Simulation summary

- CoCrF$_{6}$ (cobalt chromium fluoride) in P2$_{1}$/c, start: HSE06: G0W0@HSE06 HSE06+G0W0 band gap 4.27 eV, G0W0/HSE06 lowest spin-allowed direct bandgap 4.30 eV, CBM spin splitting ΔE$_{CBM}$ (G₀W₀/HSE06) 0.00 eV, energy separation between spin-up and spin-down valence band maxima from one-shot GW on HSE06 0.00 eV
- MnO in I-4m2, start: HSE06: G0W0@HSE06 HSE06+G0W0 band gap 2.37 eV, G0W0/HSE06 lowest spin-allowed direct bandgap 2.51 eV, CBM spin splitting ΔE$_{CBM}$ (G₀W₀/HSE06) 0.00 eV, energy separation between spin-up and spin-down valence band maxima from one-shot GW on HSE06 0.00 eV; vs experimental value: MnO (Fm-3m): band gap 4.13 eV (powder, UV-vis spectroscopy)
- MnB2O4 in I-4, start: HSE06: G0W0@HSE06 HSE06+G0W0 band gap 7.66 eV, G0W0/HSE06 lowest spin-allowed direct bandgap 8.32 eV, CBM spin splitting ΔE$_{CBM}$ (G₀W₀/HSE06) 0.00 eV, energy separation between spin-up and spin-down valence band maxima from one-shot GW on HSE06 0.00 eV
- SrCrO$_{2}$ (strontium chromium oxide) in P4/mmm, start: HSE06: G0W0@HSE06 HSE06+G0W0 band gap 2.00 eV, G0W0/HSE06 lowest spin-allowed direct bandgap 2.49 eV, CBM spin splitting ΔE$_{CBM}$ (G₀W₀/HSE06) 0.00 eV, energy separation between spin-up and spin-down valence band maxima from one-shot GW on HSE06 0.00 eV